| Compound | Symmetry | Case | Method | Remark | Calculated band gap [eV] | expt. |
|---|---|---|---|---|---|---|
| fluorite calcium difluoride | - | - | HSE06@PBE | - | 9.20 | band gap 12.5 eV |
| monoclinic W2V2S5Te3 | Cm, #8 | - | PBE+D3(BJ) | - | 0.00 | - |
| rhombohedral InGaO3 | R-3, #148 | -4.5% uniaxial deformation along [11-20], cell otherwise fixed | vdW-DF2 | - | 1.71 | unstrained InGaO3 (β-Ga2O3 type, C2/m): band gap 3.3 eV (approximate) |
| tetragonal Pb3Zr2O7 | I4/mmm, #139 | - | PBEsol | - | 2.01 | - |
| monoclinic TaCl2Br2 | Cm, #8 | 3 GPa | PBE+D3(BJ) | - | 0.86 | - |
| CuPt-ordered Ga2PAs | R3m | - | PBE0 | - | 2.30 | Ga2PAs (alloy, F-43m): band gap 2.0 eV (300 K) |
| orthorhombic In3PSb2 | Fmmm, #69 | - | SCAN | - | 0.00 | - |
| trigonal Ge5Si7 | P3m1, #156 | - | HSE06 | - | 1.10 | - |
| delafossite copper aluminum dioxide | R-3m, #166 | - | PBE | - | 1.80 | - |
| trigonal ordered In0.5Ga0.5N | P3m1, #156 | - | vdW-DF-cx | - | 0.28 | In0.5Ga0.5N (alloy, wurtzite, P63mc): band gap 1.75 eV (film, 295 K, optical absorption) |
| quartz (silicon(IV) oxide) | P3_221, #154 | -1.5% equibiaxial strain in (0001) | HSE06@PBE | - | 7.61 | unstrained SiO2 (hexagonal, P3121): band gap 8.9 eV (direct) |
| rhombohedral TiPS3 | R-3, #148 | +1% equibiaxial strain in (0001) | PBE+D3(BJ) | - | 0.00 | - |
| orthorhombic VW2 | Fmmm, #69 | - | RPBE | - | 0.00 | - |
| CdZn9 | Amm2 | at 10 GPa | optB86b-vdW | - | 0.00 | - |
| trigonal Al3PAs2 | P3m1, #156 | - | PBE+D2 | - | 1.33 | - |
| V5B2Si T2 phase | - | - | SCAN | - | 0.00 | - |
| orthorhombic Na2GeO3 (sodium metagermanate) | Cmc2_1, #36 | -1.5% equibiaxial strain in (001) | WC | - | 3.17 | - |
| rhombohedral Cs2LiLuCl6 | R-3m, #166 | - | r2SCAN | - | 5.88 | - |
| zinc-blende gallium bismide | - | cell parameters taken from GaSb | HSEsol | - | 0.00 | - |
| orthorhombic TaNbRu5Co | Pmm2, #25 | - | r2SCAN | - | 0.00 | - |
| tetragonal Ba2ZrTiO6 | P4mm, #99 | - | B3LYP | - | 4.17 | Ba2ZrTiO6 (alloy, Pm-3m): band gap 3.3 eV (diffuse reflectance) |
| triclinic Hf2Sn2SeS7 | P1, #1 | - | HSE06@PBE | doubtful: the step to a band edge, which was taken from another method's bands, may not hold here | 0.57 | - |
| LiNiSi2 | Cmcm | - | PBE | - | 0.00 | - |
| rhombohedral CsAuF2 | R-3m, #166 | - | PBE0 | - | 2.78 | - |
| cubic CuScO2 (copper scandium oxide) | Fm-3m, #225 | 8 GPa | HSEsol | - | 3.91 | CuScO2 (phase not stated) at ambient pressure: optical gap 3.3 eV |
| cubic BaCaLaAsO6 | F-43m, #216 | - | HSE06@PBE | - | 5.19 | - |
| C | Fd-3m | - | GW (G0W0@PBE) | - | 5.49 | band gap 5.4 eV (diamond, 298 K) |
| antifluorite dilithium telluride | - | - | GW (G0W0@LDA) | - | 3.73 | - |
| TiSiTe2 | Pmm2 | at 3 GPa | PBE | - | 0.00 | - |
| tetragonal PbCaHf2O6 | P4/mmm, #123 | 3 GPa | HSE06@PBE | - | 4.43 | - |
| monoclinic ZnSn5O6 | Pm, #6 | 2.5 GPa | revTPSS | - | 0.00 | - |
| WMoTe4 | P-6m2 | +0.8% biaxial strain in the (0001) plane | HSE06@PBE | - | 1.08 | - |